Simulation summary

r²SCAN+rVV10 run on monoclinic GaTaSeCl4 (C2), -3% [100] uniaxial strain finished: energy difference ΔE with respect to the unstrained lattice = 1.637 meV atom⁻¹, σ_uniaxial (tensile > 0) = -0.644 GPa
GGA-PBEsol run on trigonal Ge5Si2C (P3m1), +1.5% [11-20] uniaxial strain finished: average volume per atom = 19.4 A^3/atom
B1WC run on NaLiSrSiO4 (I-4) finished: calculated VBM–CBM gap = 6.12 eV
r²SCAN+rVV10 run on CaPd2Sn (R-3m) finished: average volume per atom = 20.5 A^3/atom
HSE03+SOC run on In2Ga2PSbAs2 (Pm) finished: calculated VBM–CBM gap = 0.24 eV
HSE06 hybrid DFT run on LiAg2NbS4 (P-42m) finished: density ρ = 3.261 g/cm3, average nearest-neighbor distance ⟨dNN⟩ = 2.390 Å, cell parameter a = 6.045 Å, c-axis length = 6.186 Å, mean nearest-neighbour (NN) distance of sulfur for a coordination number of 4 = 2.483 Å
r2SCAN meta-GGA run on Zr3MoIr2 (Cmmm) finished: average volume per atom = 17.9 A^3/atom
MACE-MPA-0 (machine-learned potential) run on Y2Pd4AlGa3 (Amm2) finished: average volume per atom = 18.8 A^3/atom
HSE06 hybrid DFT run on tetragonal V3Zr3C5N (P4/mmm) finished: calculated VBM–CBM gap = 0.00 eV
MVS run on orthorhombic Sn7C (Pmm2), -0.75% [001] uniaxial strain finished: electronic density of states near the Fermi level (within about 0.2 eV) = 0.087 states/eV per atom
HSE06 hybrid DFT run on PtAu (P4/nmm), 2 + 2 superlattice finished: electronic density of states near the Fermi level (within about 0.4 eV) = 0.611 states/eV per atom
GGA-PBEsol run on tetragonal IrCoLuGe2 (I-4m2), biaxially strained by +1.5% in the (001) plane, cell otherwise fixed (remark: without LO-TO splitting) finished: ω_max(Γ) = 292 1/cm
optB88-vdW run on hexagonal AuLuGe (P6_3mc), +2% [1-100] uniaxial strain finished: electronic density of states near the Fermi level (within about 0.2 eV) = 0.175 states/eV per atom
r2SCAN meta-GGA run on rhombohedral YSbO3 (R3m) finished: average volume per atom = 17.7 A^3/atom
AM05 run on HfGeO4 (Pmn21) finished: calculated VBM–CBM gap = 2.11 eV
GGA-PBEsol run on rhombohedral Zn3Ir2 (R-3m) finished: electronic density of states near the Fermi level (within about 0.2 eV) = 0.884 states/eV per atom, C11 = 315.3 GPa, C12 = 146.6 GPa, C13 = 134.6 GPa, C33 = 274.9 GPa, C44 = 24.99 GPa
GGA-PBEsol run on Ag2ZnSiO4 (Pc), +1.5% biaxial strain in the (001) plane (remark: without LO-TO splitting) finished: ω_max(Γ) = 893 1/cm
PET-OMat-S (machine-learned potential) run on hexagonal Pd3W (P6_3/mmc), in the unit cell of WRh3 (remark: without LO-TO splitting) finished: ω_max(Γ) = 239 1/cm
DFT-LDA run on NaAlP2S6 (C2) finished: average volume per atom = 19.7 A^3/atom
GGA-PBEsol run on cubic RhRu6Ti (Fm-3m) (remark: without LO-TO splitting) finished: ω_max(Γ) = 237 1/cm
HSE12s run on triclinic In2AgLiSe3S (P1) finished: calculated VBM–CBM gap = 2.02 eV
vdW-DF3-opt1 run on tetragonal In2ZnSe4 (P-42m), ε_biax = -2% in the (001) plane finished: average volume per atom = 26.2 A^3/atom; vs lab value: unstrained In2ZnSe4 (I-4): volume 26.60 Å³/atom (diffraction)
HSE12 run on orthorhombic Cu2PbO3 (Cmmm) finished: average volume per atom = 13.7 A^3/atom
r2SCAN meta-GGA run on orthorhombic MoTiGe2Si2 (Amm2), -2% [001] uniaxial strain finished: cell parameter a = 4.640 Å, unit-cell edge length b = 4.668 Å, c-axis length = 7.968 Å, density ρ = 6.643 g/cm3, average nearest-neighbor distance ⟨dNN⟩ = 2.629 Å, minimum first-shell distance around Si = 2.605 Å
r²SCAN+D3(BJ) run on orthorhombic Li2SiS3 (Cmc2_1), under 2 GPa finished: total (electronic + ionic) dielectric constant = 6.4
DFT-LDA run on tetragonal SnIn2CuSr (I4mm) finished: enthalpy of formation = -0.40 eV per atom
r2SCAN meta-GGA run on tetragonal AlGa2Zr (I-4m2) finished: cell parameter a = 3.887 Å, c-axis length = 9.140 Å, density ρ = 6.197 g/cm3, average nearest-neighbor distance ⟨dNN⟩ = 2.748 Å
r2SCAN meta-GGA run on monoclinic Ta2MgO6 (C2/m) (remark: doubtful) finished: electron band mass = 1.68 m_0
GGA-PBEsol run on orthorhombic Ga2BaS2Se2 (Cccm) finished: hole effective mass (harmonic mean over directions) = 0.620 m_0, modulus of rigidity (Hill average) = 18.18 GPa, VRH-averaged elastic modulus E = 46.00 GPa, Poisson's ratio (Voigt–Reuss–Hill average) = 0.265, polycrystalline longitudinal sound velocity = 3.579 km s⁻¹
PBEsol+D3(BJ) run on tetragonal AgLi2NaI4 (I-42m) finished: hole effective mass (harmonic mean over directions) = 1.027 m_0
DFT-LDA run on cubic Rh4ZrHf (F-43m) finished: enthalpy of formation = -0.62 eV per atom
HSE06+D3(BJ) run on triclinic AuPSeS (P1) finished: average volume per atom = 21.4 A^3/atom